G0W0 with spin-orbit coupling predicts that Na4Al3Ge3O12I (P-43n) has a theoretical energy gap of 6.60 eV.
HSE06 gives Na13C4F12 (P4/mmm) a theoretical energy gap of 3.42 eV.
r2SCAN gives cubic holmium dihydride (remark: 4f levels left out) a theoretical energy gap of 0.00 eV.
HSE06 predicts that AuSCl (P21/c) has a theoretical energy gap of 1.99 eV.
GW (G0W0@r2SCAN) predicts that NaCaLaN2 (P3m1) has a theoretical energy gap of 2.72 eV.
HSE06 gives BaHf2SnO6 (R3m) a theoretical energy gap of 4.36 eV.
HSE06 gives SrCu2GeSe4 (Ama2) a theoretical energy gap of 1.70 eV.
HSE06 gives Cu4Mg3Ta2O10 (C2/m) a theoretical energy gap of 3.00 eV.
GW (G0W0@r2SCAN) predicts that Sr2Mg3CdAs4 (Cm) (start: r²SCAN) has a theoretical energy gap of 2.14 eV.
HSE06 predicts that Y2BeMoO7 (Cm) has a theoretical energy gap of 3.71 eV.
HSE06 predicts that BiOAt (P4/nmm) has a theoretical energy gap of 1.52 eV.
HSE06 predicts that antimony sulfobromide (Pnma) has a theoretical energy gap of 2.39 eV. Experiment gives SbSBr (Pnma) a band gap of 2.2 eV.
HSE06 gives cubic zirconium vanadate (Pa-3) a theoretical energy gap of 4.14 eV. In the lab, it shows an optical gap of 2.05 eV (ceramic, 298 K, UV-vis absorption).
r2SCAN gives MgPdGa (P6_3/mmc) a theoretical energy gap of 0.00 eV.
r2SCAN gives LaBiSe (I4/mmm) a theoretical energy gap of 0.00 eV.
r2SCAN gives Ce2RuN3 (Immm) a theoretical energy gap of 0.00 eV.
HSE06 predicts that LiBH3 (Pa-3) has a theoretical energy gap of 7.19 eV.
G0W0 with spin-orbit coupling predicts that Ba2Zn2As2O (P-6m2) has a theoretical energy gap of 1.18 eV.
HSE06 gives MgWO4 (I41/a) a theoretical energy gap of 4.48 eV. When MgWO4 (wolframite, P2/c) is measured, the band gap is 4.06 eV (direct, optical absorption).
r2SCAN gives CaPaNi2P2 (P-3m1) a theoretical energy gap of 0.00 eV.
HSE06 gives RbKZnPb (P2_1/m) a theoretical energy gap of 0.59 eV.
HSE06 predicts that K2Nb2WO9 (P3m1) has a theoretical energy gap of 3.45 eV.
HSE06 predicts that KCuS2 (Cmcm) has a theoretical energy gap of 1.49 eV.
r2SCAN gives RbLaS2 (R-3m) a theoretical energy gap of 3.00 eV. Experiment gives RbLaS2 (R-3m) an optical gap of 3.84 eV (at room temperature, from photoluminescence excitation spectra, on an Eu-doped single crystal).